Computed values

According to HSE06@PBE, the (001) surface of clinopyroxene MgGeO3 (space group C2/c) (7.6 Å film) has a calculated band gap of 3.7 eV. Measurements on bulk MgGeO3 (Pbca) find an optical gap of 5.68 eV (polycrystal, 295 K, diffuse reflectance). According to HSE06@PBE, orthorhombic MgGeN2 (space group Pna21) has a calculated band gap of 4.1 eV. Measurements on MgGeN2 (Pna21) find a band gap of 4.28 eV (film, optical transmittance). At the HSE level, a sheet of CdPSe3 (space group R-3) (1 layer) shows a calculated band gap of 2.4 eV. In the lab, bulk CdPSe3 (rhombohedral, R-3) shows a band gap of 2.28 eV. At the HSE06@PBE level, the (010) surface of ordered Ga0.75Al0.25N (space group Cm) (6.4 Å film) shows a calculated band gap of 3.2 eV. Measurements on Ga0.75Al0.25N (alloy, amorphous) find an optical gap of 4.1 eV (film, from transmission cutoff near 300 nm, UV-visible transmission).